Simulation summary

Formula	Space group	Method	Remark	Result	experiment
LiTi2O4	Imma, #74	r²SCAN+U	-	volume 10.8 Å³ per atom	LiTi2O4 (Fd-3m): volume 10.55 Å³/atom (diffraction)
BaFe3O6	Cmcm, #63	r²SCAN+rVV10	the magnetic order is undecided	largest atomic moment 3.80 μB; magnetisation 0.33 T; lead of parallel spins over the best other order -60 meV per magnetic atom	-
beryllium ferrite (BeFe2O4)	Fd-3m, #227	r²SCAN	-	largest atomic moment 3.88 μB; magnetisation 0.00 T; lead of parallel spins over the best other order -15 meV per magnetic atom	-
Cu2WO4	I41/amd, #141	GGA-PBE	-	net moment 0.00 μB per atom	-
Re3SiAs6	Fmm2	r²SCAN+rVV10	-	energy of formation -0.15 eV per atom	-
AgBiTeSe	R3m, #160	HSE	-	volume 27.1 Å³ per atom	-
YTi3Ge	P4/nmm	optB86b-vdW	-	volume 19.2 Å³ per atom	-
Ba3CdS4	I-43m, #217	HSEsol	-	net moment 0.00 μB per atom	-